Simulation summary

hexagonal BAs (boron monoarsenide) (space group P-6m2, hexagonal) / rev-vdW-DF2 (remark: without LO-TO splitting) / highest phonon wavenumber at q = 0 (without LO–TO splitting): 823 1/cm [measured: BAs (zinc blende, F-43m): highest zone-centre phonon 698 cm⁻¹ (single crystal, 294 K, Raman spectroscopy)]
trigonal HfTi2CN2 (space group P-3m1, trigonal) / WC / density of states within about 0.2 eV of the Fermi energy: 0.331 states/eV per atom
tetragonal Hf10FeSb5 (space group I422, tetragonal) / DFT (PBE) / E_f: -0.45 eV per atom
orthorhombic W3MoSe8 (space group Imm2, orthorhombic), (001) plane strained biaxially by -0.5% / r²SCAN+rVV10 / reciprocal of the direction-averaged inverse hole effective mass: 0.795 mₑ
NiO (nickel monoxide), 2D sheet, ΔL/L0 = +2.4% along the in-plane direction orthogonal to a shortest lattice vector, other dimensions clamped / RPBE / density of states within about 0.2 eV of the Fermi energy: 0.646 states/eV per atom / spin polarization near the Fermi level: -52.37 % / maximum site-projected spin moment: 1.061 μB / energy difference ΔE with respect to the unstrained lattice: 7.574 meV atom⁻¹ / uniaxial stress (tension positive): 2.469 N/m
orthorhombic Mn2PtPd (space group Pmmm, orthorhombic), uniaxially strained by +2.4% along [100] / DFT (PBEsol) / lattice parameter along the a axis: 2.822 Å / lattice constant b: 3.600 Å / lattice parameter c: 5.541 Å / density ρ: 12.14 g/cm³ / avg. NN distance rNN: 2.672 Å / shortest Pt–neighbor distance in the first coordination shell: 2.669 Å
GeBi2S2Te2, 2D sheet, +1.6% in-plane uniaxial strain perpendicular to the shortest lattice vector / DFT (PBEsol) / avg. NN distance rNN: 2.822 Å / thickness between the outermost atoms: 10.63 Å / shortest S–neighbor distance in the first coordination shell: 2.530 Å / maximum first-shell bond length around sulfur: 2.746 Å / in-plane lateral strain: -0.595 %
Sn3GeSi2N8 (space group Pm) / DFT-LDA (remark: doubtful) / reciprocal of the direction-averaged inverse hole effective mass: 1.635 mₑ
trigonal InGa2Bi3 (space group P3m1, trigonal) / PET-MAD-S 1.6 (machine-learned potential) (remark: without LO-TO splitting) / highest phonon wavenumber at q = 0 (without LO–TO splitting): 181 1/cm
NbAsO5 (space group P4/nmm), -2% uniaxial strain along [110] / MACE-MPA-0+D3(BJ) (machine-learned potential) / energy difference ΔE with respect to the unstrained lattice: 2.306 meV atom⁻¹ / uniaxial stress σ (positive in tension): -2.701 GPa
orthorhombic La3NbO7 (space group Cmcm, orthorhombic), -3.6% biaxial (001) strain at constant perpendicular cell length / DFT (r2SCAN) / calculated VBM–CBM gap: 3.12 eV [measured: unstrained La3NbO7 (phase not stated): band gap 3.9 eV (powder)]
SnCSi2O8 (space group C2), -1.5% biaxial strain in the (001) plane / SCAN (remark: doubtful) / reciprocal of the direction-averaged inverse hole effective mass: 3.572 mₑ
Cd2HgSeTe2 (space group P3m1), +1.5% biaxial strain in the (0001) plane / DFT (PBEsol) (remark: doubtful: the gap is so narrow that the bands may be crossed or inverted) / calculated direct gap Eg,dir: 0.071 eV
cubic BaSrZr2O6 (space group Fm-3m, cubic) / DFT-LDA / density ρ: 5.967 g/cm³ / avg. NN distance rNN: 2.232 Å / lattice parameter along the a axis: 8.244 Å / average distance from the Zr site to its 6 nearest neighbors: 2.061 Å
IrCo3Si4 (space group R3), +4.5% shear strain between [0001] and [1-100] / DFT (PBE) / energy difference ΔE with respect to the unstrained lattice: 7.103 meV atom⁻¹ / shearing stress: 4.412 GPa
Hg3S2Se (space group P-3m1), on the lattice of Pb3S2Se / PET-OMAD-S (machine-learned potential) (remark: without LO-TO splitting) / highest phonon wavenumber at q = 0 (without LO–TO splitting): 115 1/cm
orthorhombic SiGe (space group Pmna, orthorhombic), [100], [010] shear strain component = +1.5% / DFT (PBE) (remark: without LO-TO splitting) / highest phonon wavenumber at q = 0 (without LO–TO splitting): 477 1/cm [measured: Si0.5Ge0.5 (diamond-type random alloy, Fd-3m): highest zone-centre phonon 490 cm⁻¹ (film, 300 K, Raman scattering)]
rhombohedral In5Al2Sb7 (space group R3m, rhombohedral) / MACE-MPA-0 (machine-learned potential) / arithmetic mean of the Voigt and Reuss shear moduli: 18.45 GPa / Hill-averaged Young's modulus: 48.35 GPa / elastic stiffness constant C11: 71.84 GPa / elastic stiffness constant C12: 29.39 GPa / elastic stiffness constant C13: 24.50 GPa / elastic stiffness constant C33: 81.12 GPa
ScGaB2N4 (space group Amm2), +1% uniaxial strain along [010] / HSE03 / calculated direct gap Eg,dir: 2.922 eV
NbWSe4, sheet / DFT (PBE) / lattice parameter along the a axis: 3.407 Å / lattice constant b: 5.894 Å / avg. NN distance rNN: 2.563 Å / thickness between the outermost atoms: 3.414 Å / shortest W–neighbor distance in the first coordination shell: 2.547 Å / maximum first-shell bond length around tungsten: 2.571 Å
hexagonal ZnTe (zinc telluride) (space group P6_3mc, hexagonal) / HSE06@PBE / calculated VBM–CBM gap: 1.94 eV [measured: ZnTe (cubic, F-43m): band gap 2.25 eV (300 K)]
cubic argentous oxide (space group Pn-3m, cubic), (001) plane strained biaxially by -1.6% / hybrid DFT (HSE06) / calculated direct gap Eg,dir: 1.193 eV [measured: unstrained Ag2O (Pn-3m): band gap 1.2 eV (approximate value)]
ilmenite-type magnesium titanium trioxide, uniaxially strained by -1% along [11-20] / DFT (PBEsol) / calculated direct gap Eg,dir: 3.581 eV [measured: unstrained MgTiO3 (R-3): band gap 3.7 eV (298 K)]
monoclinic YSc4In2N7 (space group Cm, monoclinic) / DFT-LDA (remark: doubtful: it includes the strain energy of another functional's geometry) / E_f: -1.65 eV per atom
ilmenite TiFeO3 (space group R-3, rhombohedral), (0001) plane strained biaxially by +2% / DFT (PBE) / density of states within about 0.2 eV of the Fermi energy: 0.409 states/eV per atom / spin polarization near the Fermi level: -100 % / maximum site-projected spin moment: 3.541 μB / energy difference ΔE with respect to the unstrained lattice: 7.952 meV atom⁻¹ / average of the two in-plane principal stresses (tension taken as positive): 6.451 GPa [measured: unstrained TiFeO3 (ilmenite, R-3): ordered moment 4 μB (for Fe)]
monoclinic Nb4AsP3 (space group Cm, monoclinic), (001) plane strained biaxially by +2% / MACE-MPA-0 (machine-learned potential) / energy difference ΔE with respect to the unstrained lattice: 12.38 meV atom⁻¹ / average of the two in-plane principal stresses (tension taken as positive): 5.913 GPa
Al3As2Sb (space group Imm2) / rev-vdW-DF2 / polycrystalline transverse sound velocity: 3.076 km/s / elastic Debye temperature θD: 345.1 K
Si3CGe2 (space group P3m1), -4.5% biaxial strain in the (0001) plane, other dimensions held / DFT (PBE) / calculated VBM–CBM gap: 0.00 eV
NiFe (space group Pm-3m) / DFT (PBE) (remark: doubtful: it includes the strain energy of another functional's geometry) / total energy with respect to the P-6m2 structure: 67.65 meV atom⁻¹
orthorhombic Pt2TaSi (space group Pmc2_1, orthorhombic), uniaxially strained by -0.75% along [001] / DFT (PBE) / maximum first-shell bond length around platinum: 3.003 Å / avg. transverse strain εT: 0.162 %
tetragonal BaPbZr2O6 (space group I-42m, tetragonal) / RPBE / calculated direct gap Eg,dir: 3.529 eV
hexagonal InBN2 (space group P-6m2, hexagonal) / DFT-LDA / V/N: 13.7 Å3/atom